DFT results

HSE06 hybrid DFT predicts that a neutral indium antisite on the aluminum site in ordered In0.5GaAl0.5S3 (space group C2/c, no. 15) (40-atom cell) has a calculated largest gap near EF of 2.324 eV and a calculated highest occupied to lowest unoccupied eigenvalue gap of 2.324 eV. HSE06 hybrid DFT gives Y substituting for Ca in CaC2N2S2 (space group C2/c) (25% Y) a calculated largest gap near EF of 3.784 eV and a calculated highest occupied to lowest unoccupied eigenvalue gap of 0.000 eV. HSE06 hybrid DFT predicts that Li4HF3 (space group Pm-3m, no. 221) has a calculated largest gap near EF of 8.648 eV and a calculated highest occupied to lowest unoccupied eigenvalue gap of 8.648 eV. GGA-PBEsol predicts that Ba substituting for Rb (site 2 of 2) in CsRb4I5 (space group R-3m) (1 in 12) (remark: doubtful: the moment doesn't fit the electron count, so bands are partly filled on this k-mesh) has a calculated largest gap near EF of 3.640 eV and a calculated highest occupied to lowest unoccupied eigenvalue gap of 0.000 eV. DFT-LDA predicts that copper-site lead in stannite copper zinc germanium sulfide (1 in 8) has a calculated largest gap near EF of 0.250 eV and a calculated highest occupied to lowest unoccupied eigenvalue gap of 0.000 eV. Experiment gives undoped Cu2ZnGeS4 (stannite, I-42m) a band gap of 2.25 eV (300 K, direct). HSE06 hybrid DFT gives carbon-site germanium in CsPbCO3F (space group P-6m2, no. 187) (1 in 6) (remark: doubtful: the cell's symmetry or starting geometry may have kept it from a lower structure) a calculated largest gap near EF of 4.757 eV and a calculated highest occupied to lowest unoccupied eigenvalue gap of 4.757 eV. As measured, undoped CsPbCO3F (P-6m2) has a band gap of 4.1 eV (experimental value quoted from Tran et al. 2014). rSCAN gives a neutral nitrogen vacancy in cubic zirconium(IV) nitride (28-atom cell) a calculated largest gap near EF of 0.628 eV and a calculated highest occupied to lowest unoccupied eigenvalue gap of 0.000 eV. As measured, undoped Zr3N4 (cubic (c-Zr3N4), I-43d) has a band gap of 1.6 eV. HSE06 hybrid DFT predicts that Sc5GaN6 (space group C2/m, no. 12) has a calculated largest gap near EF of 1.495 eV and a calculated highest occupied to lowest unoccupied eigenvalue gap of 1.495 eV.